First-principles data

MS2 gives BaCuSnF₆ [C2] a max. atomic spin moment ms of 0.782 μ_B. hybrid DFT (HSE06) predicts that dimanganese nitride [Pnnm] (under biaxial strain of -1% in the (001) plane) has a max. atomic spin moment ms of 3.197 μ_B. In the lab, unstrained Mn2N (orthorhombic, Pbcn) shows an ordered moment of 1.6 μB (for Mn, 120 K). DFT (PBEsol) gives Zn₇CuO₈ [P4/mmm] (remark: doubtful: two programs disagree under PBEsol) a max. atomic spin moment ms of 0.278 μ_B. hybrid DFT (HSE06) predicts that PdFeCl₄ [I-4] (AFM ↑↓↑↓) has a max. atomic spin moment ms of 3.557 μ_B. HSE06+D3(BJ) predicts that vanadium diselenide [P-3m1] (ferromagnetic (0001) planes stacked antiferromagnetically) has a max. atomic spin moment ms of 1.566 μ_B. optB88-vdW+U gives CdNi₂Br₆ [P-31m] a max. atomic spin moment ms of 1.628 μ_B. hybrid DFT (HSE06) gives MAX-phase Cr₂GaN a max. atomic spin moment ms of 2.949 μ_B. In the lab, it shows an ordered moment of 1.56 μB (for Cr, 6 K, neutron powder diffraction). DFT-LDA gives Mg2MnSe3 [Imm2] a max. atomic spin moment ms of 4.068 μ_B, a MAE per atom (> 0 for easy axis) of -0.016 meV per atom, a MCA energy density (+ easy axis, − easy plane) of -0.102 MJ/m³ and a mL (most magnetic element) of 0.015 μ_B. DFT (r2SCAN) predicts that YMn₃Al₃GaO₁₂ [R-3] (120° magnetically ordered state) has a max. atomic spin moment ms of 3.277 μ_B and a ΔE vs. the calculation with initially parallel spins of -14.79 meV per Mn atom. hybrid DFT (HSE06) predicts that In₂MnZr₂S₆ [C2/m] has a max. atomic spin moment ms of 4.415 μ_B. DFT (r2SCAN) predicts that Li₃CeSb₂ [P-3m1] (sheared by +3.6% between the [11-20] and [1-100] axes) has a max. atomic spin moment ms of 1.013 μ_B, an optical transition energy (median) of 2.871 eV, an E_strained − E_unstrained of 3.694 meV per atom and a shear stress of 1.435 GPa. hybrid DFT (HSE06) gives Rh2O3(II)-type ferric oxide (under biaxial strain of -1.5% in the (100) plane) a max. atomic spin moment ms of 4.258 μ_B. Experiment gives unstrained Fe2O3 (α, corundum, R-3c) an ordered moment of 5 μB (for Fe, approximate, neutron diffraction).